First-principles data

Calculations on molybdenum mononitride (MoN) in P6₃/mmc (-1.2% isotropic strain within the (112̄0) plane) with r2SCAN meta-GGA yield a volume of 9.8 Å³ per atom. Experimentally, unstrained MoN (P63mc) has a volume of 10.01 Å³/atom (diffraction).
Calculations on InGa₃P₂Sb₂ in P3m1 (+1.5% isotropic strain within the (0001) plane) with optB88-vdW yield a density of states within about 0.2 eV of the Fermi level of 0.051 states/eV per atom.